DFT results

| Crystal | Symmetry | Method | Result | expt. |
|---|---|---|---|---|
| FeSbSe | #14 | HSE06 | calculated least direct gap 1.45 eV; calculated band gap with spin-orbit coupling 1.17 eV | - |
| ReGaGe | #129 | r²SCAN | calculated least direct gap 0.69 eV | - |
| LaSbOSe2 | P4/nmm | HSE06 | calculated least direct gap 0.16 eV; calculated band gap with spin-orbit coupling 0.00 eV | band gap 1.0 eV (powder, diffuse reflectance) |
| K2CaPbO4 | #13 | HSE06 | calculated least direct gap 3.00 eV | - |
| Cd2SiO4 | Fddd | HSE06 | calculated least direct gap 3.32 eV; calculated band gap with spin-orbit coupling 3.21 eV | - |
| BT2 | #5 | HSE06 | calculated least direct gap 4.23 eV; calculated band gap with spin-orbit coupling 3.70 eV | optical gap 3.4 eV (roughly, at an unstated temperature, from the optical absorption edge, on a single crystal) |
| Pb3O5 | Cmce | HSE06 | calculated least direct gap 1.93 eV | - |
| M-YTaO4 | C2/c | HSE06 | calculated least direct gap 5.87 eV | optical gap 5.0 eV (single crystal, absorption edge from Tauc plots of polarized transmittance) |
| weberite-type Gd3NbO7 | #63 | HSE06 | calculated least direct gap 4.55 eV; calculated band gap with spin-orbit coupling 4.28 eV | - |
| Li3YS3 | #148 | HSE06 | calculated least direct gap 4.31 eV; calculated band gap with spin-orbit coupling 3.95 eV | - |
| Mg2ZnO3 | #164 | HSE06 | calculated least direct gap 5.14 eV | - |
| Ba2SnTe3 | #15 | HSE06 | calculated least direct gap 2.27 eV | - |
| Ag2BeSiS4 | #7 | HSE06 | calculated least direct gap 3.58 eV; calculated band gap with spin-orbit coupling 3.55 eV | - |
| KBaVO4 | #62 | HSE06 | calculated least direct gap 5.65 eV; calculated band gap with spin-orbit coupling 5.64 eV | - |
| Zn2SiO4 | R-3 | HSE06 | calculated least direct gap 4.83 eV | band gap 5.4 eV (willemite) |
| ordered Hg0.5Cd0.25Zn0.25S | #82 | HSE06 | calculated least direct gap 1.45 eV | - |
| ordered CdTe0.75Se0.25 | #215 | HSE06 | calculated least direct gap 1.44 eV; calculated band gap with spin-orbit coupling 1.17 eV | - |
| BaSbTe3 | P212121 | HSE06 | calculated least direct gap 0.84 eV | - |
| Ti8O13 | #2 | HSE06 | calculated least direct gap 0.99 eV | - |
| LiAg3O2 | #72 | HSE06 | calculated least direct gap 1.84 eV | - |
| ZrTeSe | #11 | HSE06 | calculated least direct gap 0.47 eV | - |
| ZnAlPS | #160 | HSE06 | calculated least direct gap 1.80 eV | - |
| half-Heusler ThNiSn | - | r2SCANh | calculated least direct gap 0.87 eV; density 9.68 g/cm³; energy above competing phases -138 meV/atom | - |
| full-Heusler Sr2AuBi | - | HSE06 | calculated least direct gap 0.67 eV; calculated band gap with spin-orbit coupling 0.39 eV | - |